Computed values

(110)-oriented Heusler AlPd₂Sc surface (space group Fm-3m, no. 225), d_slab = 4.5 Å
functional: DFT-PBEsol
computed band gap: 0.00 eV

La3FeC3 (space group Cmcm)
functional: DFT-PBEsol
lattice constant a: 8.639 Å
lattice constant b: 10.59 Å
lattice constant c: 5.435 Å
density: 6.796 g/cm³
mean distance to the nearest neighbour: 2.111 Å
shortest distance between two atoms: 1.771 Å

(11-20)-oriented AcKSeTe surface (space group R3m, no. 160), d_slab = 7.0 Å
functional: DFT-HSE06
computed smallest direct gap: 2.255 eV

(11-20)-oriented GaBa surface (space group P6₃/mmc, no. 194), d_slab = 8.4 Å
functional: DFT-PBEsol
computed band gap: 0.00 eV

(100)-oriented TaAsO₅ surface (space group P4/n, no. 85), d_slab = 13.3 Å
functional: DFT-HSE06
ionization potential: 9.01 eV

TaCr₃Ag₂S₈ (space group P2/m, no. 10), neutral sulfur-site vacancy (next to 2 Ag and 3 Cr), 28-atom simulation cell
functional: r²SCAN+rVV10
remark: not the ground state
net spin moment of the cell: 18 μB
largest spin moment on one atom: 2.902 μB

(101)-oriented Ga₄Rh₅Ti surface (space group P4/mmm, no. 123), d_slab = 11.5 Å
functional: MACE-MPA-0 (machine-learned potential)
surface energy: 1.86 J/m2

In2Al3BAs6 (space group Cm), Ge substituting for In (site 2 of 2), 1 in 6
functional: DFT-HSE06
remark: doubtful: it includes the strain energy of another functional's geometry
substitution energy: 1.14 eV

ScAsSe (space group Pnma, no. 62)
functional: DFT-HSE06
computed widest gap near the Fermi level: 0.412 eV
computed gap between filled and empty levels: 0.412 eV

Mg₂EuSb₂ (space group P-3m1, no. 164), neutral krypton in an interstitial position, relative to the pure elements, supercell of 30 atoms
functional: DFT-HSE06
remark: doubtful: it includes the strain energy of another functional's geometry
formation energy: 3.55 eV

PtSn₂S₄Se₂, atomically thin sheet
functional: DFT-r2SCAN
remark: doubtful
electron affinity: 4.94 eV

AlCo₂Si₂ (space group P-3m1, no. 164), cobalt-site ruthenium, 1/12 substitution
functional: DFT-HSE06
density of states within about 0.4 eV of the Fermi level: 0.254 states/eV per atom

(010)-oriented Mo₂WVSi₈ surface (space group Cmm2, no. 35), d_slab = 7.8 Å
functional: DFT-HSE06
work function: 4.48 eV

(001)-oriented CsO₃ surface (space group P2₁/c, no. 14), d_slab = 7.7 Å
functional: TASK
remark: doubtful: the cells may differ in a second way, such as a distortion that only some of them made, so their differences needn't come from the stated change
computed band gap: 0.76 eV

(110)-oriented RhRuTi₂ surface (space group Fm-3m, no. 225), d_slab = 6.5 Å
functional: DFT-HSE06
remark: doubtful
density of states within about 0.2 eV of the Fermi level: 0.495 states/eV per atom

SnSSe (space group P63mc)
functional: r²SCAN+D3(BJ)
computed widest gap near the Fermi level: 1.055 eV
computed gap between filled and empty levels: 1.055 eV
experimental value: SnSSe (alloy, P-3m1): band gap = 1.59 eV (nanostructure, diffuse reflectance)